Calculated properties

When BaSrMgAsP in #36 is calculated with r2SCAN+rVV10, the bulk-to-shear modulus ratio is 1.63, the speed of sound (longitudinal) is 4.29 km/s, the sound velocity v$_T$ (shear mode) is 2.49 km/s, the mean sound velocity v$_m$ is 2.77 km/s, the θ$_D$ is 267 K and the minimum phonon thermal conductivity is 0.54 W/m·K.
When the cesium terbium zinc selenide CsTbZnSe$_3$ in #63 is calculated with r2SCAN+rVV10, the bulk-to-shear modulus ratio is 1.53, the speed of sound (longitudinal) is 3.15 km/s, the sound velocity v$_T$ (shear mode) is 1.86 km/s, the mean sound velocity v$_m$ is 2.06 km/s, the θ$_D$ is 198 K and the minimum phonon thermal conductivity is 0.40 W/m·K.
When the Fe-Pt-Al compound FePt$_6$Al in #123 is calculated with r2SCAN meta-GGA (remark: metallic, and in good metals electrons carry most of the heat), the bulk-to-shear modulus ratio is 2.62, the speed of sound (longitudinal) is 4.61 km/s, the sound velocity v$_T$ (shear mode) is 2.32 km/s, the mean sound velocity v$_m$ is 2.60 km/s, the θ$_D$ is 316 K and the minimum phonon thermal conductivity is 0.86 W/m·K.
We ran r2SCAN meta-GGA on the Th-Pd-In compound Th$_2$Pd$_2$In in #127 (remark: metallic, and in good metals electrons carry most of the heat) and found that its bulk-to-shear modulus ratio is 3.16, its speed of sound (longitudinal) is 3.74 km/s, its sound velocity v$_T$ (shear mode) is 1.76 km/s, its mean sound velocity v$_m$ is 1.98 km/s, its θ$_D$ is 205 K and its minimum phonon thermal conductivity is 0.49 W/m·K.
We ran r2SCAN meta-GGA on the chromium iron gallium nitride Cr$_2$FeGaN in #123 (remark: metallic, and in good metals electrons carry most of the heat) and found that its bulk-to-shear modulus ratio is 1.86, its speed of sound (longitudinal) is 5.78 km/s, its sound velocity v$_T$ (shear mode) is 3.24 km/s, its mean sound velocity v$_m$ is 3.60 km/s, its θ$_D$ is 468 K and its minimum phonon thermal conductivity is 1.3 W/m·K.
We ran r2SCAN+rVV10 on the zirconium titanium sulfide ZrTiS$_6$ in #6 and found that its bulk-to-shear modulus ratio is 1.64, its speed of sound (longitudinal) is 4.75 km/s, its sound velocity v$_T$ (shear mode) is 2.76 km/s, its mean sound velocity v$_m$ is 3.06 km/s, its θ$_D$ is 336 K and its minimum phonon thermal conductivity is 0.78 W/m·K.
We ran r2SCAN meta-GGA on the Ba-Pt-Ga-Sn compound Ba$_2$Pt$_6$GaSn in #12 (remark: metallic, and in good metals electrons carry most of the heat) and found that its bulk-to-shear modulus ratio is 2.84, its speed of sound (longitudinal) is 3.46 km/s, its sound velocity v$_T$ (shear mode) is 1.70 km/s, its mean sound velocity v$_m$ is 1.91 km/s, its θ$_D$ is 199 K and its minimum phonon thermal conductivity is 0.47 W/m·K.
When the Dy-Rh-Cd compound Dy$_4$RhCd in #216 is calculated with r2SCAN meta-GGA (remark: metallic, and in good metals electrons carry most of the heat), the bulk-to-shear modulus ratio is 2.17, the speed of sound (longitudinal) is 3.32 km/s, the sound velocity v$_T$ (shear mode) is 1.77 km/s, the mean sound velocity v$_m$ is 1.98 km/s, the θ$_D$ is 200 K and the minimum phonon thermal conductivity is 0.44 W/m·K.
We ran r2SCAN meta-GGA on half-Heusler LuNiSb in F-43m and found that its bulk-to-shear modulus ratio is 1.54, its speed of sound (longitudinal) is 4.49 km/s, its sound velocity v$_T$ (shear mode) is 2.65 km/s, its mean sound velocity v$_m$ is 2.93 km/s, its θ$_D$ is 321 K and its minimum phonon thermal conductivity is 0.74 W/m·K. In the lab, it shows a longitudinal speed of sound of 4.5 km/s (polycrystal, 295 K, ultrasonic pulse measurement) and a transverse speed of sound of 2.585 km/s (polycrystal, 295 K, ultrasonic pulse measurement).
We ran r2SCAN meta-GGA on the Sc-Rh-Cu-Al compound ScRh$_4$CuAl$_2$ in #123 (remark: metallic, and in good metals electrons carry most of the heat) and found that its bulk-to-shear modulus ratio is 2.14, its speed of sound (longitudinal) is 6.06 km/s, its sound velocity v$_T$ (shear mode) is 3.25 km/s, its mean sound velocity v$_m$ is 3.63 km/s, its θ$_D$ is 450 K and its minimum phonon thermal conductivity is 1.2 W/m·K.
When the barium manganese sulfide Ba$_3$Mn$_2$S$_6$ in #139 is calculated with r2SCAN+rVV10 (remark: metallic, and in good metals electrons carry most of the heat), the bulk-to-shear modulus ratio is 2.30, the speed of sound (longitudinal) is 4.50 km/s, the sound velocity v$_T$ (shear mode) is 2.36 km/s, the mean sound velocity v$_m$ is 2.64 km/s, the θ$_D$ is 268 K and the minimum phonon thermal conductivity is 0.60 W/m·K.
When TlNb$_2$PS$_{10}$ in #7 is calculated with r2SCAN+rVV10, the bulk-to-shear modulus ratio is 1.73, the speed of sound (longitudinal) is 3.42 km/s, the sound velocity v$_T$ (shear mode) is 1.95 km/s, the mean sound velocity v$_m$ is 2.17 km/s, the θ$_D$ is 228 K and the minimum phonon thermal conductivity is 0.51 W/m·K.